[r2SCAN] Ca2InO3F (P4/nmm): harmonic average of the effective mass of holes over crystal directions = 0.831 m_e
[PBEsol] TiTaCu2 (P2/m) (remark: without LO-TO splitting): ω_max(Γ) = 229 cm⁻¹
[LDA] TaRh (P4/mmm): calculated energy band gap = 0.00 eV; vs lab value: TaRh (phase not stated): band gap 0 eV (a metal, no gap)
[HSE06] CdHg3S3Te (R3m): electron effective mass m* = 0.05 m_e
[r2SCAN] CoZnSn2O6 (R3): lowest Γ-point phonon frequency excluding acoustic modes (imaginary reported as negative) = 125.3 cm⁻¹
[LDA] LaGe5 (Immm), +2.25% biaxial strain in the (100) plane: calculated energy band gap = 0.00 eV; vs lab value: unstrained LaGe5 (Immm): band gap 0 eV (a metal, no gap)
[r2SCAN+D3(BJ)] Ag2BiGaTe4 (I-4) (remark: doubtful: it includes the strain energy of another functional's geometry): E_f = -0.15 eV atom⁻¹
[r2SCAN] Cu2Al (Cmcm): electron-phonon interaction constant lambda = 0.271, electronic MFP λe (T = 300 K) = 19.20 nm